When a (11-22)-oriented surface of Ni5CuGe3 (P6_3/mcm, No. 193) (nonmagnetic calculation) is calculated with r²SCAN, the work function φ is 4.78 eV.
When Li9In2N5 (P-1) is calculated with r2SCANh, the formation energy per atom is -0.39 eV/atom.
We ran r²SCAN on WPt3 (R-3m) and found that its mean atomic volume is 15.4 Å³/atom.
We ran HSE06 on ordered In0.5Al0.5As (Pna2_1, No. 33) and found that its calculated band gap Eg is 1.61 eV.
When a neutral Zn vacancy in ZnBe3Te4 (P3m1) (Zn-rich) is calculated with r2SCAN+rVV10, the defect formation energy is 1.36 eV.
When Ca2PbF6 (P-3m1, No. 164) is calculated with r2SCAN+rVV10, the elastic shear modulus is 34 GPa and the Young's modulus is 90 GPa.
When Zn31SnTe32 (P-43m, No. 215) is calculated with r2SCAN+rVV10, the net magnetic moment μ is 0.00 μB/atom.
When a (111)-oriented surface of Ni12Ga4B (Im-3m, No. 229) (slab: large) is calculated with RPBE, the DFT-RPBE H2O adsorption energy is -0.18 eV, the DFT-RPBE NH3 adsorption energy is -0.89 eV and the E_ads(H2O) − E_ads(NH3) (RPBE) is 0.71 eV.
We ran r2SCAN+rVV10 on AgHgCd35Te24Se12 (P-4m2) (no spin) and found that its density is 5.84 g/cc, its atomisation energy per atom is 2.49 eV/atom and its DOS at the Fermi level is 0.091 per eV per atom.
We ran r2SCAN+U on Mg4VO5 (I4/m, No. 87) and found that its density is 3.99 g/cc and its energy above the lowest-energy combination of other phases is 12 meV per atom.
When Ti4WO11 (P2_1/m, No. 11) is calculated with DD-r2SCANH with spin-orbit coupling, the calculated band gap Eg is 3.21 eV.
We ran r²SCAN on CsBaSr2Mg7Al9N16 (P1, No. 1) and found that its compression modulus is 129 GPa.
We ran r²SCAN on a (310)-oriented surface of Hf2SiN4 (Fd-3m, No. 227) and found that its specific surface energy is 1.45 J m-2.
When K3MoO5 (I4/mcm, No. 140) is calculated with r2SCAN+U, the mean atomic volume is 18.0 Å³/atom.
When MgBe2F6 (C2/c) is calculated with r²SCAN, the net magnetic moment μ is 0.00 μB/atom.
We ran HSE06 on PbGd15O24 (P1) and found that its calculated band-gap energy (incl. SOC) is 2.18 eV.
We ran r²SCAN on a (102)-oriented surface of Y7Ga16Sb (Amm2, No. 38) and found that its specific surface energy is 0.93 J m-2.
We ran r²SCAN on a (061)-oriented surface of Ir2CuB (Cmcm, No. 63) and found that its specific surface energy is 2.24 J m-2.
When Rb2ZnH4 (Pnma, No. 62) is calculated with HSE06, the calculated band gap Eg is 5.19 eV.
When HfZr2Ge (P4_2/n, No. 86) is calculated with r²SCAN, the net magnetic moment μ is 0.00 μB/atom.
We ran HSE06 on CsDyO2 (P63/mmc) (remark: 4f levels left out) and found that its calculated band gap Eg is 4.18 eV.
When Zn3W3O8 (R3m, No. 160) is calculated with the study of doping limits (r2SCAN, against HSE06's band edges), the p-type Fermi-level pinning energy above the valence-band maximum is -1.89 eV and the n-type dopability limit below the conduction-band minimum (CBM) is 1.05 eV.
We ran r²SCAN on Mn4Si3P (R3, No. 146) and found that its net magnetic moment μ is 0.90 μB/atom.
When Ba3Bi2O8 (R-3m, No. 166) is calculated with HSE06, the calculated Eg^dir is 2.93 eV.
We ran r²SCAN on K2Si2O5 (Pccn) and found that its mean atomic volume is 16.2 Å³/atom. As measured, K2Si2O5 (Cc) has a volume of 15.15 Å³/atom (150 K, diffraction).
When NiAs-type platinum monobismuthide (P6_3/mmc, No. 194) is calculated with r²SCAN, the formation energy per atom is -0.28 eV/atom.
When the (112) surface of ScNiGa2 (Cmcm) (no spin) is calculated with r²SCAN, the work function φ is 4.28 eV.
We ran r²SCAN on La2GeTe (R-3m) and found that its mean specific surface energy of the Wulff polyhedron is 0.58 J m-2, its percentage area of the main crystallographic form in the equilibrium habit is 98 %, its Wulff shape flatness is 1, its elongation of the equilibrium crystal shape is 1.01, its sphericity Ψ of the equilibrium particle shape is 0.81 and its formation energy at a particle size of 5 nm is -1.323 eV/atom.
We ran r²SCAN on RuPtGa2 (Fm-3m) and found that its formation energy per atom is -0.47 eV/atom.
We ran r²SCAN on MnNiP (Pnma, No. 62) and found that its elastic shear modulus is 76 GPa and its Young's modulus is 193 GPa.
We ran r²SCAN on MgTiS2 (P63/mmc) and found that its elastic shear modulus is 72 GPa and its Young's modulus is 166 GPa.
When Cs3CuWS5 (Pnma) is calculated with r2SCAN+rVV10, the calculated band gap Eg is 0.84 eV.